First-principles data

Compound	Symmetry	System	Theory	Remark	Result	experimental value
AgTaO3	R-3c	-1.5% uniaxial strain along [0001]	revTPSS	-	mean atomic volume 12.1 Å³ per atom	unstrained AgTaO3 (R3c): volume = 12.10 Å³/atom (diffraction)
Sc3GaAlN5	I4mm, No. 107	-	MACE-MPA-0+D3(BJ) (machine-learned potential)	-	mean atomic volume 10.5 Å³ per atom	-
W3MoO12	Pmm2, No. 25	-1.5% uniaxial strain along [010]	hybrid DFT (HSE06)	doubtful: it includes the strain energy of another functional's geometry	energy relative to the unstrained structure 0.123 meV atom⁻¹	-
CuCo2Ni	P3m1, No. 156	-	DFT (PBEsol)	-	E_form 0.04 eV per atom	-